Calculations on RaHI [P4/nmm] with r2SCAN+rVV10 yield a net magnetization of 0.00 μB/atom.

Calculations on Sn2TaF9 [P-3m1] with HSE06 yield a theoretical energy band gap of 5.48 eV.

With HSE06, we obtain for Ga11P9Se2S [I212121] a theoretical direct band gap of 2.37 eV, a ρ of 4.19 g/cm³ and a ΔE vs. competing phases of 5 meV atom⁻¹.

With r2SCAN+rVV10, we obtain for PbPtMg [F4̄3m] a minimum ħω_p over polarizations of 6.83 eV, a flat-surface solar absorptance of 30 % and a principal plasma energy ratio ħω_p,mid/ħω_p,max of 1.

With PBEsol with the coupling to phonons, we obtain for TiP [Fm3̄m] a Sommerfeld coefficient of 4.84 mJ/(mol K²).

Calculations on InMg₂LaTe₄ [R3m] with r2SCAN+rVV10 yield a V/N of 35.7 Å^3/atom.

With r2SCAN, we obtain for KBr₂ClO₂ [C2] (remark: without LO-TO splitting) a highest optical phonon frequency at Γ of 846 cm^-1.

Calculations on YThSbTe [P4/mmm] with r2SCAN yield a V/N of 31.0 Å^3/atom.

With r2SCAN+rVV10, we obtain for KLiTe [F-43m] a ρ of 3.33 g/cm³ and a cohesive energy Ec of 2.76 eV per atom.

With r2SCAN, we obtain for Zn₂Cu₂Y₅Ca₃ [Pm] a V/N of 26.5 Å^3/atom.

With PBEsol, we obtain for MAX-phase V₂GeC a ρ_max/ρ_min over crystal directions of 1.39, an e-ph-limited resistivity at room temperature, minimised over current direction of 20.68 micro-ohm cm and a ρ(300 K) for 8 nm × 8 nm wire of 31.7 micro-ohm cm.

Measurements on MgF2 (P42/mnm) find a volume of 10.88 Å³/atom (diffraction). Calculations on pyrite-type MgF₂ with r2SCAN yield a V/N of 10.0 Å^3/atom.